CrAlS3 in Cmc2_1, orthorhombic by r²SCAN => hole effective mass (harmonic mean over directions) 5.142 m₀, maximum atom-resolved spin moment 2.894 μ_B
LaPd2GeSi in I4mm by r²SCAN => N(E) within ~0.2 eV of EF 0.493 states/eV per atom
SiO2 in P2_1, monoclinic, at 8 GPa by PBEsol => volume 11.9 Å3/atom; vs observed: SiO2 (P3221) at ambient pressure: volume 12.56 Å³/atom (diffraction)
HfNiCuIn in F-43m, -3% biaxial strain in the (001) plane by PET-OMat-S (machine-learned potential) (remark: without LO-TO splitting) => maximum zone-center phonon frequency (no LO-TO splitting) 188 cm-1
A15 V3Ge in Pm-3n by HSE06 => N(E) within ~0.2 eV of EF 0.992 states/eV per atom
PdAl in Pm-3m, on the lattice of PdCu by r²SCAN => bulk resistivity at room temperature 5.6 μΩ-cm
IBr in Cmcm, orthorhombic by HSE06+D3 => calculated VBM–CBM gap 2.51 eV
NiAs-type PtSn in P6_3/mmc, hexagonal by WC => volume 20.3 Å3/atom; vs observed: volume 19.78 Å³/atom (diffraction)
MgPtZn in Pm, monoclinic by vdW-DF2 => E_f -0.59 eV per atom
LaPt2Mg2 in P4/mmm, tetragonal by HSE06 => lowest optical phonon frequency at Γ (imaginary shown as negative) 60.91 cm-1
ordered Cs1.5Rb0.5Te in P-4m2, tetragonal, at 0.5 GPa by r²SCAN => total (electronic + ionic) dielectric constant 5.6
GeBi4STe6 in P-3m1, trigonal by r²SCAN+rVV10 (remark: without LO-TO splitting) => maximum zone-center phonon frequency (no LO-TO splitting) 214 cm-1
Al5P2As3 in R3m by r²SCAN => calculated VBM–CBM gap 1.73 eV
Pd3AgCu2 in P-3m1, trigonal by PBEsol => N(E) within ~0.2 eV of EF 0.485 states/eV per atom, VRH shear modulus G 61.16 GPa, isotropic Young's modulus in the Voigt–Reuss–Hill (VRH) scheme 164.4 GPa, c11 277.8 GPa, c12 129.2 GPa, c13 120.0 GPa
ordered In0.4Al0.6As0.6P0.4 in R3m, rhombohedral, +0.5% biaxial strain in the (0001) plane by GFN1-xTB (tight binding) => volume 23.4 Å3/atom
antifluorite Ca2Sn by DD-RSH-CAM => calculated VBM–CBM gap 1.00 eV; vs observed: Ca2Sn (Pnma): band gap 0.9 eV (298 K)